Calculated properties

CaIrO3 (calcium iridate) (R-3), (0001) face, 4.8 Å thick film
functional: r2SCAN
remark: doubtful
electron work function: 1.70 eV

RbAlPH (P63mc)
functional: PBEsol
enthalpy of formation: -0.47 eV per atom

(11-20) Al2BP2As surface (P3m1), 9.2 Å thick film
functional: r2SCAN
average distance from each atom to its closest neighbor: 2.160 Å
extent of the slab's atomic coordinates along the surface normal: 8.103 Å
closest atom–atom distance: 1.907 Å

HfTi2SiO8 (Cmm2)
functional: rMS-RPBEl
remark: doubtful: it includes the strain energy of another functional's geometry
enthalpy of formation: -2.83 eV per atom

Mg2CdTe3 (Cc), P_Te (site 1 of 3), sublattice concentration 1/18
functional: HSE06
remark: doubtful: it includes the strain energy of another functional's geometry
substitutional energy: 2.53 eV

Ag2PdSn (P-6m2)
functional: r²SCAN+SOC
DOS within ~0.2 eV of E_F: 0.456 states/eV per atom
average Fermi velocity: 7.235 10⁵ m/s

post-perovskite magnesium metagermanate, Ta_Mg, sublattice concentration 1/6
functional: DD-r²SCANH
remark: doubtful: a hybrid seldom loses a moment, so this one has probably kept a false state from its start
calculated largest spacing between adjacent energy levels near the Fermi level: 1.714 eV
calculated energy gap between occupied and unoccupied states: 0.000 eV
total magnetic moment per cell: 0.000 μB
max. atomic spin moment m_s: 0.000 μB
expt.: undoped MgGeO3 (Pbca): optical gap = 5.68 eV (polycrystal, 295 K, diffuse reflectance)

GdPt2Ge2 (P4/nmm), (100) surface, 8.5 Å film
functional: HSE06
calculated electronic band gap: 0.00 eV

Hf2TiSnS8 (P2/m)
functional: HSE06+D3(BJ)
calculated electronic band gap: 1.12 eV

Cu2In2SiS6 (Cc), Vac_In⁰ (site 1 of 2), 44 atoms per supercell
functional: DD-r²SCANH
calculated energy gap between occupied and unoccupied states: 0.000 eV
total magnetic moment per cell: 1 μB
max. atomic spin moment m_s: 0.264 μB

CoPdSi4 (R-3m), (11-20) surface, 7.7 Å film
functional: optB88-vdW
calculated electronic band gap: 0.00 eV

(101) LaSc5Al4 surface (P4/mmm), 13.2 Å thick film
functional: r2SCAN
electron work function: 3.56 eV

Hg2InAlCl4 (Cm), Ga_In, sublattice concentration 1/4
functional: PBEsol
calculated largest spacing between adjacent energy levels near the Fermi level: 0.946 eV
calculated energy gap between occupied and unoccupied states: 0.946 eV

Y2RuNi (Fm-3m), (110) surface, 7.1 Å film
functional: HSEsol
calculated electronic band gap: 0.00 eV

RhAl3 (P63/mmc), (0001) surface, 15.5 Å film
functional: r2SCAN
DOS within ~0.2 eV of E_F: 0.444 states/eV per atom

Sr8Sb5S (I-4), Vac_Sb⁰ (site 1 of 2), 28 atoms per supercell
functional: PBEsol
remark: doubtful: the average over energy may be far from the value at the Fermi level itself, and can even change the other way
DOS within ~0.4 eV of E_F: 0.107 states/eV per atom